{"compound": "IrLi2Si3", "space_group": "P63/mmc, no. 194", "method": "r2SCAN+rVV10", "cell volume per atom [A^3/atom]": 14.0}
{"compound": "Cs2NiO3", "space_group": "Cmcm, no. 63", "method": "r2SCAN+U", "cell volume per atom [A^3/atom]": 19.0}
{"compound": "Sc2ZnC", "space_group": "P4/nmm", "method": "r2SCAN meta-GGA", "cell volume per atom [A^3/atom]": 15.9}
{"compound": "TiRu7O16", "space_group": "Immm", "method": "r2SCAN meta-GGA", "cell volume per atom [A^3/atom]": 10.5}
{"compound": "CaCo2NiO6", "space_group": "C2/m, no. 12", "method": "r2SCAN meta-GGA", "cell volume per atom [A^3/atom]": 11.0}
{"compound": "Ir5Rh3S2Sb8Se6", "space_group": "P1, no. 1", "method": "r2SCAN meta-GGA", "cell volume per atom [A^3/atom]": 19.8}
{"compound": "Co2NiSb3YZr2", "space_group": "Imm2, no. 44", "method": "r2SCAN meta-GGA", "cell volume per atom [A^3/atom]": 19.4}
{"compound": "Bi2F4O", "space_group": "P-1, no. 2", "method": "r2SCAN+rVV10", "cell volume per atom [A^3/atom]": 13.7}
{"compound": "CuPt-ordered InGaAs2", "space_group": "R3m", "method": "r2SCAN+rVV10", "cell volume per atom [A^3/atom]": 25.3}
{"compound": "Sr2Rh5B4", "space_group": "Fmmm", "method": "r2SCAN meta-GGA", "cell volume per atom [A^3/atom]": 14.3, "observed": "volume 14.64 Å³/atom (diffraction)"}
{"compound": "BaCu14O8", "space_group": "F222, no. 22", "method": "r2SCAN+U", "cell volume per atom [A^3/atom]": 14.2}
{"compound": "HfMoNb4Ti2", "space_group": "C2/m, no. 12", "method": "r2SCAN meta-GGA", "cell volume per atom [A^3/atom]": 17.9}
{"compound": "As2PdRb2", "space_group": "Cmcm, no. 63", "method": "r2SCAN+rVV10", "cell volume per atom [A^3/atom]": 30.0}
{"compound": "chalcopyrite cadmium silicon arsenide", "method": "HSEsol", "cell volume per atom [A^3/atom]": 23.3}
{"compound": "Ba4AgHgGeAs", "space_group": "P4/mmm", "method": "r2SCAN+rVV10", "cell volume per atom [A^3/atom]": 32.6}
{"compound": "ordered Al2Sn0.5Ge0.5Te", "space_group": "I-42m, no. 121", "method": "r2SCAN+rVV10", "cell volume per atom [A^3/atom]": 28.2}
{"compound": "TlSbSe2", "space_group": "Fd-3m", "method": "r2SCAN+rVV10", "cell volume per atom [A^3/atom]": 27.9, "observed": "TlSbSe2 (Cmmm): volume 28.21 Å³/atom (diffraction)"}
{"compound": "CN4Si2", "space_group": "Cmc21, no. 36", "method": "r2SCAN meta-GGA", "cell volume per atom [A^3/atom]": 13.2}
{"compound": "Ca2PtH2", "space_group": "P-3m1", "method": "HSE06 hybrid DFT", "cell volume per atom [A^3/atom]": 18.0}
{"compound": "Cd2HgS2Se", "space_group": "P3m1, no. 156", "method": "r2SCAN+rVV10", "cell volume per atom [A^3/atom]": 26.3}
{"compound": "Sc7O2N5", "space_group": "P-1", "method": "r2SCAN meta-GGA", "cell volume per atom [A^3/atom]": 11.2}
{"compound": "Sb4B2O9", "space_group": "P21", "method": "HSE06 hybrid DFT", "cell volume per atom [A^3/atom]": 23.5}
{"compound": "Na3O4Pa", "space_group": "P2/c, no. 13", "method": "r2SCAN+rVV10", "cell volume per atom [A^3/atom]": 13.7}
{"compound": "AsScTe3", "space_group": "Pnma, no. 62", "method": "r2SCAN+rVV10", "cell volume per atom [A^3/atom]": 30.9}
{"compound": "H4MgZr", "space_group": "R-3m, no. 166", "method": "r2SCAN meta-GGA", "cell volume per atom [A^3/atom]": 8.8}
{"compound": "CdCs2O4Ti", "space_group": "Pca21, no. 29", "method": "r2SCAN+U", "cell volume per atom [A^3/atom]": 20.4}
{"compound": "CaTe2", "space_group": "Pnnm, no. 58", "method": "r2SCAN meta-GGA", "cell volume per atom [A^3/atom]": 37.2}
{"compound": "Y3InSe6", "space_group": "Cmc21", "method": "r2SCAN+rVV10", "cell volume per atom [A^3/atom]": 26.6}
{"compound": "Ag2Au3Rb", "space_group": "Cmmm, no. 65", "method": "r2SCAN meta-GGA", "cell volume per atom [A^3/atom]": 22.3}
{"compound": "In2PS", "space_group": "I41/amd, no. 141", "method": "r2SCAN meta-GGA", "cell volume per atom [A^3/atom]": 21.2}
{"compound": "cobalt pyrovanadate", "space_group": "P-1, no. 2", "method": "r2SCAN+U", "cell volume per atom [A^3/atom]": 12.1, "observed": "Co2V2O7 (P21/c): volume 11.71 Å³/atom (diffraction)"}
{"compound": "BaBeGe", "space_group": "P63/mmc", "method": "DFT (PBEsol)", "cell volume per atom [A^3/atom]": 23.9}